Computed values

- K2C3O3N3H [Cmcm]: DFT-HSE06 calculated least direct gap 5.91 eV; vs experiment: optical gap 4.94 eV (UV absorption cut-off edge)
- ZnBeSe2 (zinc beryllium selenide) [Pmc21]: HSEsol calculated least direct gap 3.28 eV, calculated band gap with spin-orbit coupling 3.20 eV, density 4.97 g/cm³, energy above competing phases 31 meV/atom